First-principles data

(11-20)-oriented CdAl4As4Se surface (space group R3m), film thickness 4.0 Å by HSE → calculated minimum direct band gap 2.804 eV
Ba2CdZnO2S2 (space group P3m1), (11-20) surface, 4.1 Å film by HSE → calculated minimum direct band gap 3.538 eV
Y2CBr2 (space group R-3m), sheet, 1 layer by TASK → calculated minimum direct band gap 1.744 eV
(100)-oriented double perovskite Cs2AgAuCl6 surface (space group I4/mmm), film thickness 10.8 Å by HSE → calculated minimum direct band gap 2.231 eV
(100)-oriented ordered HgSe0.5Te0.5 surface (space group P-4m2), film thickness 6.7 Å by HISS+SOC → calculated minimum direct band gap 1.400 eV
Sn2TeS6 (space group P-31m), free-standing 2D crystal, N = 4 layers by HSE06+D3 → calculated minimum direct band gap 2.179 eV
(010)-oriented ordered AgCl0.5Br0.5 surface (space group Fmm2), film thickness 11.8 Å by r²SCAN → calculated minimum direct band gap 2.135 eV
(010)-oriented Sr5CaO6 surface (space group C2/m), film thickness 10.8 Å by HSE → calculated minimum direct band gap 2.875 eV
(11-20)-oriented SnGe3Se3Te surface (space group R3m), film thickness 6.1 Å by HSE → calculated minimum direct band gap 1.296 eV
FrLuS2 (space group R-3m), (11-20) surface, 7.9 Å film by r²SCAN → calculated minimum direct band gap 2.745 eV
ZnAlNO (space group Pca21) by HSE → calculated minimum direct band gap 3.640 eV
(110)-oriented Nb2Te3 surface (space group P2_1/m), film thickness 9.5 Å by HISS → calculated minimum direct band gap 0.733 eV
WSSe (space group Pnnm) by sX-LDA → calculated minimum direct band gap 1.573 eV; vs measured: WSSe (alloy, P63/mmc): optical gap = 1.77 eV (1 layer, micro-photoluminescence peak)
MgC2 (space group P42/mnm) by HSE → calculated minimum direct band gap 4.012 eV
Nb2O3 (space group R-3), (0001) surface, 9.6 Å film by HSE → calculated minimum direct band gap 0.881 eV
SnZnSeTe (space group P6_3mc), free-standing 2D crystal, N = 2 layers by HSE → calculated minimum direct band gap 1.552 eV
(11-20)-oriented In2Ga2AsSb3 surface (space group P3m1), film thickness 4.4 Å by r2SCAN+D3(BJ) → calculated minimum direct band gap 1.677 eV
Rb4BeP2 (space group R-3m) by r²SCAN → calculated minimum direct band gap 1.453 eV
ZnTe (space group Pmmn) by HSEsol → calculated minimum direct band gap 2.057 eV; vs measured: ZnTe (cubic, F-43m): band gap = 2.25 eV (300 K)
K2NaRhF6 (space group Fm-3m), (110) surface, 11.8 Å film by r²SCAN → calculated minimum direct band gap 2.131 eV
CuCoS2, (11-20)-oriented film, ~12 Å thick, indexed on the ordered crystal's axes by GGA-PBEsol (remark: doubtful: the gap is so narrow that the bands may be crossed or inverted) → calculated minimum direct band gap 0.101 eV
ordered PtS0.75Se1.25 (space group Pm), free-standing 2D crystal, number of layers: 1 by rVV10 → calculated minimum direct band gap 1.326 eV
CaMg2AsSb (space group P3m1), (11-20) surface, 9.0 Å film by GGA-PBEsol → calculated minimum direct band gap 1.099 eV
(100)-oriented In4GaP4As surface (space group I-4m2), film thickness 8.2 Å by HISS+SOC → calculated minimum direct band gap 2.112 eV